DFT results

PBE+D3(BJ) gives NiRuCl6 (#5) an a of 5.962 Å, a unit cell dimension b of 10.32 Å, a unit-cell parameter c of 5.964 Å, a ρ of 3.562 g/cm3, a nearest-neighbor distance averaged over all atoms of 2.332 Å and a β angle of the conventional unit cell of 109.0 °.
WC predicts that CuO2 (#227) (remark: doubtful: the run may have ended in a false, metastable or unconverged electronic or spin state) has a net spin moment of 0.00 μ_B/atom.
PBE0@PBE predicts that AlNO4 (#152) (shear strain of +1.5% between the [0001] and [1-100] directions) has a calculated electronic band gap of 8.62 eV.
DFT-LDA predicts that 3R-MoS2 has an atomic volume of 16.8 A^3/atom. As measured, it has a volume of 17.68 Å³/atom (diffraction).
PBE+U predicts that LiYCo2F8 (#97) has a net spin moment of 0.00 μ_B/atom.
r2SCAN meta-GGA gives NbMoIr3Co3 (#6) (remark: doubtful: it includes the strain energy of another functional's geometry) a formation energy per atom of -0.26 eV/atom.
HSE06@PBE predicts that a two-dimensional (2D) nanosheet of Bi3SbTe6 (+1.2% uniaxial strain along the shortest lattice vector) has an electron affinity χ of 4.35 eV.
WC predicts that orthorhombic tridymite (SiO2) (#20) has a calculated electronic band gap of 5.74 eV. As measured, SiO2 (phase not stated) has a band gap of 9.0 eV (indirect).
DFT (PBE) gives NiAgCu2 (R3m) (+1% uniaxial strain along [0001]) an a of 2.668 Å, a unit-cell parameter c of 25.91 Å, a ρ of 9.160 g/cm3, a nearest-neighbor distance averaged over all atoms of 2.564 Å, a smallest first-neighbour distance of silver of 2.668 Å and a first-shell Ag bond distance (max.) of 2.793 Å.
DFT-LDA predicts that ScAlO3 (#155) has a CBM effective mass of 1.79 m_0.
DFT-LDA gives L11 NiCu (#166) (-1.2% biaxial strain parallel to (0001)) (remark: doubtful) a near-Fermi-level density of states (DOS, window half-width ≈ 0.2 eV) of 0.815 states/eV per atom and a largest on-site spin moment of 0.000 μ_B.
PET-MAD-S 1.6 (machine-learned potential) predicts that Na2MgZn (#194) has a second-order elastic constant C44 of 9.44 GPa.
PET-OMat-S (machine-learned potential) gives AuZn (#194) (remark: without LO-TO splitting) a highest phonon wavenumber at q = 0 (without LO–TO splitting) of 176 1/cm.
DFT (PBE) predicts that CdSn2O5 (Cmcm) (-4.5% biaxial strain in the (001) plane, other dimensions held) has a calculated direct band gap of 1.226 eV.
RPBE predicts that a two-dimensional (2D) nanosheet of ZrSe2 (using the PtSe2 cell parameters) has a calculated direct band gap of 1.112 eV.
GLLB-SC predicts that In2AlP2As (Imm2) has a CBM effective mass of 0.11 m_0.
SevenNet-l3i5 (machine-learned potential) predicts that Hf2ZrSnO8 (#115) has a formation energy per atom of -2.94 eV/atom.
r2SCAN meta-GGA predicts that LaYAl2O6 (#123) has a CBM effective mass of 0.51 m_0.
DFT (PBE) predicts that alpha-WSi2 (-1.5% biaxial strain parallel to (100)) has an atomic volume of 13.4 A^3/atom. Experimentally, unstrained WSi2 (I4/mmm) has a volume of 13.48 Å³/atom (diffraction).
DFT (PBE) predicts that InGaPSb (#25) (-0.8% biaxial strain parallel to (001)) has a softest optical mode frequency at q = 0 (negative if unstable) of 53.23 1/cm.
vdW-DF-cx predicts that NbTi3O8 (#10) (+1% biaxial strain parallel to (010)) has an energy difference ΔE with respect to the unstrained lattice of 2.274 meV/atom and a mean in-plane normal stress in the tension-positive convention of 3.772 GPa.
PET-OMat-S+D3(BJ) (machine-learned potential) predicts that Y2Sc3In2N7 (R3m) has a softest optical mode frequency at q = 0 (negative if unstable) of 63.30 1/cm.
DFT (PBEsol) predicts that HfTi3O8 (#65) (remark: doubtful) has a CBM effective mass of 1.03 m_0.
PET-OMat-S (machine-learned potential) gives Cd2SeTe (P3m1) a softest optical mode frequency at q = 0 (negative if unstable) of 31.94 1/cm.
DFT (PBEsol) predicts that Ga4Al2SbPAs4 (C2) (-2% biaxial strain in the (001) plane) has a hole effective mass m_h* harmonically averaged over directions of 0.129 m_0, an energy difference ΔE with respect to the unstrained lattice of 6.788 meV/atom and a mean in-plane normal stress in the tension-positive convention of -2.332 GPa.
r2SCAN+D3(BJ) gives GeC (P63/mmc) a ρ of 3.949 g/cm3, a nearest-neighbor distance averaged over all atoms of 1.853 Å, an a of 3.210 Å, a unit-cell parameter c of 7.978 Å and an average nearest-neighbor distance at the 3-coordinate Ge site of 1.853 Å.
vdW-DF-C09 gives B2NAs (P-6m2) an atomic volume of 12.9 A^3/atom.
HSE06@PBE gives BiAlO3 (#160) a calculated direct band gap of 4.085 eV.
DFT (PBE) predicts that SiZrO4 (#166) has a hole effective mass m_h* harmonically averaged over directions of 0.922 m_0.
DFT (PBEsol) predicts that V3InN4 (#221) (remark: not the ground state) has a near-Fermi-level density of states (DOS, window half-width ≈ 0.2 eV) of 0.776 states/eV per atom, a DOS spin polarization near E_F of 60.86 % and a largest on-site spin moment of 0.959 μ_B.
PBE+U predicts that CaAgVO4 (#63) has an a of 6.028 Å, a unit cell dimension b of 9.471 Å and a unit-cell parameter c of 7.116 Å.
DFT (PBEsol) predicts that Ba2HgB2O6 (#166) has an a of 5.447 Å, a unit-cell parameter c of 17.86 Å, a ρ of 6.433 g/cm3 and a nearest-neighbor distance averaged over all atoms of 1.731 Å.